First-principles data

| Formula | Symmetry | System | Theory | Remark | Result | experiment |
|---|---|---|---|---|---|---|
| hcp Cd | - | (0001) slab, 5.6 Å thick layer | SCAN | doubtful: the k-mesh, or the interpolation on it, may be too coarse | vacuum work function 4.2 eV | Cd (P63/mmc): work function = 4.08 eV |
| Hf2ZrS3Se3 | Cm | two-dimensional (2D) nanosheet, 2 ML | DFT (r2SCAN) | - | calculated Eg^dir 1.007 eV | - |
| SrAlSi | P-6m2 | - | DFT (r2SCAN) | - | lattice constant a 4.251 Å; unit-cell edge length c 4.778 Å | - |
| rock-salt NaCl | Fm-3m | (110) surface, 9.9 Å film | DFT (LDA) | - | calculated Eg^dir 4.129 eV | bulk NaCl (Fm-3m): band gap = 8.5 eV |
| InLiO | P4/mmm | ε_biaxial = -1.5%, strain plane (001) in the ordered-cell basis | DFT (PBEsol) | - | electronic DOS in a window of about ±0.4 eV centered on the Fermi energy 0.164 states/eV per atom | - |
| YAuSn | P6_3mc | (10-10) slab, 16.3 Å thick layer | DFT (PBE) | - | vacuum work function 4.5 eV | - |
| ordered Sn0.5Ge0.5O2 | P2_12_12 | - | DFT (PBE) | - | formation energy from the elements -1.6 eV atom⁻¹ | - |
| Sn2Ge3Si7 | P3m1 | Bi_Sn defect (next to 4 Si), 1/6 substitution | DFT (r2SCAN) | - | electronic DOS in a window of about ±0.4 eV centered on the Fermi energy 0.178 states/eV per atom | - |
| Si3H | - | two-dimensional (2D) nanosheet | DFT (PBEsol) | - | ionization energy 4.8 eV | - |
| RuNiAl3 | I4mm | - | DFT (PBEsol) | - | volume 13 A^3/atom | - |
| stishovite (SiO2) | P42/mnm | N substituting for O, under +1% of biaxial strain in the (001) plane, 12.5% N | revPBE | - | net spin magnetisation per cell 1 Bohr magnetons; maximum atom-resolved spin moment 0.580 Bohr magnetons | - |
| Hf2TiSe6 | R-3 | sheet, 1 layer | PBE+D3(BJ) | - | ionization energy 5.3 eV | - |